DFT results

In the lab, TiO2 (Pbca) shows a volume of 10.72 Å³/atom (diffraction). rigid-ion Morse (force field) gives brookite (titanium dioxide) a mean atomic volume of 11 Å³ per atom. PET-OMat-S (machine-learned potential) predicts that Mo3 Nb1 O8 [P2/m, no. 10] has a mean atomic volume of 12 Å³ per atom. DFT (r2SCAN) gives AlGaCO [R3m] (at 5 GPa) a mean atomic volume of 12 Å³ per atom. PET-OMat-S (machine-learned potential) predicts that ordered Cd0.25Zn0.75Se0.25Te0.75 [P4/mmm, no. 123] has a mean atomic volume of 24 Å³ per atom.